First-principles data

When Ge-site P in GeSi5 (P-1) (1/4 substitution) is calculated with LDA, the calculated largest energy gap near the Fermi level is 0.371 eV and the calculated energy separation between the highest filled and lowest empty states is 0.000 eV. When the neutral Si vacancy (site 5 of 9) in GeSi9 (Cm) (30-atom supercell) is calculated with LDA, the calculated energy separation between the highest filled and lowest empty states is 0.000 eV. Experimentally, TaC (Fm-3m) has a volume of 11.04 Å³/atom (diffraction). We ran revPBE on rock-salt tantalum carbide and found that its volume per atom is 11.3 Å3/atom. As measured, GaSe (phase not stated) has a band gap of 2.05 eV (298 K). We ran HSE06 on GaSe (gallium selenide) (I4/mcm) (remark: doubtful: the step to a band edge, which was taken from another method's bands, may not hold here) and found that its calculated band gap is 0.00 eV. We ran LDA on the neutral Bi vacancy in Sr4Bi3 (I-43d) (28-atom supercell) (remark: doubtful) and found that its density of states within about 0.4 eV of the Fermi energy is 0.241 states/eV per atom. As measured, the (110) surface of InP (F-43m) has a surface energy of 0.86 J/m² (single crystal, (110) face, indentation bend fracture). We ran PBEsol+D3(BJ) on the (110) surface of zinc-blende InP (F-43m) (12.5 Å film) (remark: doubtful: it includes the strain energy of another functional's geometry) and found that its surface energy per unit area is 0.94 J/m^2. We ran r2SCAN+D4 on a (110)-oriented slab of AlP (aluminum phosphide) (roughly 8 Å in thickness, outermost P sites occupied by Sb) and found that its electron affinity (EA) is 4.19 eV. When an ultrathin sheet of GeSb2Te4 (GST124) (R3m) (1-layer-thick film) is calculated with vdW-DF-C09 (remark: doubtful), the electron affinity (EA) is 4.26 eV.